Simulation summary

At the PBEsol+SOC level, Ba₂CrNbO₆ (space group Fm3̄m, #225) (remark: not the ground state) shows a largest atomic spin magnetic moment of 2.625 μB and a maximum absolute site-resolved orbital moment m_orb of 0.037 μB.

According to WC, BaMnS₂O₈ (space group R3̄, #148) has a largest atomic spin magnetic moment of 4.597 μB.

According to PBEsol, Li₂MnSnSe₄ (space group I4̄, #82) (ε_biax = -1.5% in the (110) plane) has a largest atomic spin magnetic moment of 4.112 μB, a strain energy per atom of 1.844 meV per atom and an average in-plane stress (σxx + σyy)/2 (tensile > 0) of -0.748 GPa.

According to PBEsol, gadolinium vanadate (GdVO₄) (space group I4₁/amd, #141) (+1.5% strain along the [110] axis, no transverse cell relaxation) has a largest atomic spin magnetic moment of 6.786 μB, a strain energy per atom of 1.173 meV per atom and a σ (uniaxial, tension positive) of 2.256 GPa.

At the HISS level, SnMn₂SeS₂ (space group C2/m, #12) (remark: not the ground state) shows a largest atomic spin magnetic moment of 4.238 μB.

According to HSE06, C10H24N2NiO6 (space group C2) (at 3 GPa) has a largest atomic spin magnetic moment of 1.733 μB.

At the rev-vdW-DF2 level, Li₂RuBr₆ (space group R3̄, #148) shows a largest atomic spin magnetic moment of 1.318 μB.

At the LDA level, La₃FeInS₇ (space group P6₃, #173) (remark: not the ground state) shows a largest atomic spin magnetic moment of 3.381 μB.

According to HSE06, Ce₂MoO₆ (space group I4̄2m, #121) has a largest atomic spin magnetic moment of 0.949 μB.

According to optB88-vdW, rosiaite-type nickel antimonate has a largest atomic spin magnetic moment of 1.626 μB. Experiment gives NiSb2O6 (P42/mnm) an ordered moment of 1.6 μB (for Ni, 1.5 K, neutron powder diffraction).

According to TASK, manganese niobate (MnNb₂O₆) (space group P4₂/mnm, #136) has a largest atomic spin magnetic moment of 4.576 μB.

At the r2SCAN level, strontium manganite (SrMnO₃) (space group R3̄c, #167) (↑↓↑↓ spin stacking of (0001) planes) shows a largest atomic spin magnetic moment of 2.481 μB. Measurements on SrMnO3 (cubic, Pm-3m) find an ordered moment of 2.6 μB (for Mn, 77 K).

According to HSE06, Nb₂MnTe₄ (space group C2/m, #12) (magnetic ordering: 120° spiral) has a largest atomic spin magnetic moment of 4.259 μB and an energy relative to the solution from a ferromagnetic initial guess of -1.158 meV per Mn atom.

According to HSE06, BaEuCu2Se2F2 (space group P4mm) (-1% biaxial strain in the (001) plane) has a largest atomic spin magnetic moment of 6.715 μB.

At the HSE06 level, SrCu3Ge4O12 (space group Im-3) (+2% biaxial strain in the (001) plane, other dimensions held) shows a largest atomic spin magnetic moment of 0.743 μB, a strain energy per atom of 12.00 meV per atom and an average in-plane stress (σxx + σyy)/2 (tensile > 0) of 9.984 GPa.

According to HSE06, Gd2Sn2O7 (space group Fd-3m) has a largest atomic spin magnetic moment of 6.844 μB. When it is measured, the ordered moment is 6 μB (pyrochlore, for Gd, 0.1 K, powder neutron diffraction).